Calculated properties

Compound; Space group; Functional; Remark; Result; experimental value
ScRuSn₂; Pnma, No. 62; DFT-r2SCAN; -; "formation energy with respect to competing phases 31 meV atom⁻¹; electronic density of states at the Fermi level N(E_F) 0.63 per eV per atom"; -
YVI₅; C2/m, No. 12; r2SCAN+U+rVV10; the magnetic order is undecided; magnetic moment 0.00 μB/atom; -
Ba2Sc2Se5; Pnna; DFT-r2SCAN; -; magnetic moment 0.00 μB/atom; -
Ba₂Hg₆Sc₃CrOs₄O₂₄; R3̄, No. 148; r2SCAN+rVV10; -; "maximum local moment m_max 2.42 Bohr magnetons; saturation magnetisation μ_0M_s 0.07 T; energy gain of the FM state over the most stable alternative spin configuration -110 meV per magnetic atom"; -
CuAl₂O₄; I4̄, No. 82; r2SCAN+U; -; mean atomic volume 11.9 Å3/atom; CuAl2O4 (Fd-3m): volume = 9.40 Å³/atom (diffraction)
AgAsSe₃; P1̄, No. 2; r2SCAN+rVV10; -; E_form -0.07 eV/atom; -
L12 FeNi₃; Pm3̄m, No. 221; DFT-r2SCAN; -; "maximum local moment m_max 3.19 Bohr magnetons; saturation magnetisation μ_0M_s 1.43 T; magnitude of the spin polarization at the Fermi level 58 %; energy gain of the FM state over the most stable alternative spin configuration 111 meV per magnetic atom"; ordered moment = 3 μB (for Fe, ordered alloy, approximate value, neutron scattering), saturation magnetisation = 1.265 T (Cu3Au (L1_2) type, ordered, 298 K)
Sb; Imma, No. 74; r2SCAN+D4; -; mean atomic volume 30.6 Å3/atom; Sb (R-3m): volume = 30.21 Å³/atom (299 K, diffraction)
SrAg5Bi3; P21/m; DFT-r2SCAN; -; mean atomic volume 25.2 Å3/atom; -
Sr2ReO4; I4/m; DFT-HSE06; -; magnetic moment 0.00 μB/atom; -
rocksalt RbBr; Fm3̄m, No. 225; DFT-r2SCAN; -; mean atomic volume 41.5 Å3/atom; volume = 40.65 Å³/atom (diffraction)
Ba₂Ge₂Bi; C2/m, No. 12; PET-MAD, harmonic, on a structure that the potential relaxed and DFT didn't; -; "minimum optical mode frequency at Γ from a machine-learning force field (MLFF, imaginary modes negative) 40 cm^-1; highest Γ-point phonon frequency without LO-TO splitting (machine-learning potential) 220 cm^-1; minimum phonon frequency over cell-doubling q-points with a machine-learned interatomic potential (negative values denote imaginary frequencies) 23 cm^-1; frequency of the most unstable phonon mode with a machine-learned interatomic potential (negative, or 0 if all modes are stable) 0 cm^-1; maximum phonon frequency (machine-learning potential) 222 cm^-1; average vibrational frequency calculated with a machine-learned force field 96 cm^-1"; -